Simulation summary

OFR2 run on triclinic W5MoTa12 (P-1), well-separated dopants finished: average DOS within approximately ±0.4 eV of the Fermi level = 0.956 states/eV per atom
hybrid DFT (HSE06) run on monoclinic InCuMg4 (C2/c), (100) face, 7.6 Å thick film finished: average DOS within approximately ±0.2 eV of the Fermi level = 0.467 states/eV per atom
DFT (r2SCAN) run on Ba2BiTaO6 (R-3), neutral Ta-on-Ba antisite, 40-atom cell finished: calculated width of the largest electronic gap close to EF = 2.108 eV, calculated E_gap (HOMO-LUMO) = 0.000 eV; vs lab value: Ba2BiTaO6 (R-3): band gap 3.2 eV (film, 40 nm, optical absorption)
r2SCAN+D3(BJ) run on monoclinic SnZr2Hf2S10 (C2/m) finished: conduction-band effective mass = 0.63 mₑ
rMS-RPBEl run on monoclinic MoTa7 (C2/m), Nb-for-Ta substitution (Nb_{Ta}) (next to 8 Ta), on 1 of 28 sublattice sites (remark: doubtful: it includes the strain energy of another functional's geometry) finished: substitutional energy = 0.0 eV
DFT (PBEsol) run on orthorhombic CdPb2S3 (Imm2) finished: bulk elastic modulus = 44 GPa
DFT (PBEsol) run on monoclinic ordered AlP0.25As0.25Sb0.5 (Cm), (010) face, 10.4 Å thick film finished: electron affinity χ = 4.6 eV
r2SCAN+rVV10 run on rhombohedral InGaZnO4 (indium gallium zinc oxide) (R3m), Nb-for-In substitution (Nb_{In}), on 1 of 4 sublattice sites finished: substitutional energy = -0.4 eV
r2SCAN+rVV10 run on tetragonal SnPd5Se (P4/mmm), neutral Sn on the Pd site (Sn_{Pd}) (11-fold site), relative to the pure elements, supercell of 28 atoms finished: E_f = 1.1 eV
DFT (LDA) run on tetragonal SnScTe (P4/nmm) finished: formation energy = -0.9 eV per atom
LDA (VWN) run on α-molybdenum diboride, Zr-for-Mo substitution (Zr_{Mo}), 25% Zr doping finished: average DOS within approximately ±0.4 eV of the Fermi level = 0.406 states/eV per atom
hybrid DFT (HSE06) run on WRh3 (P63/mmc), In substituting for W, 1 in 6 (remark: doubtful: the average over energy may be far from the value at the Fermi level itself, and can even change the other way) finished: average DOS within approximately ±0.4 eV of the Fermi level = 0.523 states/eV per atom
hybrid DFT (HSE06) run on tetragonal Rh5VMg2B2 (P4/mbm), neutral Mg monovacancy (v_{Mg}), 40 atoms per supercell finished: average DOS within approximately ±0.4 eV of the Fermi level = 0.224 states/eV per atom, spin polarization ratio near the Fermi energy = -0.07 %, net spin magnetisation per cell = 2.648 Bohr magnetons, largest atomic spin magnetic moment = 1.130 Bohr magnetons
DFT (PBEsol) run on rhombohedral HfZnN2 (R-3m), (11-20) face, 5.0 Å thick film finished: electron affinity χ = 2.9 eV
HSE12s run on monoclinic CsH2N (P21/m), (010) face, 10.4 Å thick film finished: ionization energy = 3.7 eV
hybrid DFT (HSE06) run on monoclinic Cr3KCs2Te6 (C2/m) finished: calculated energy gap = 0.7 eV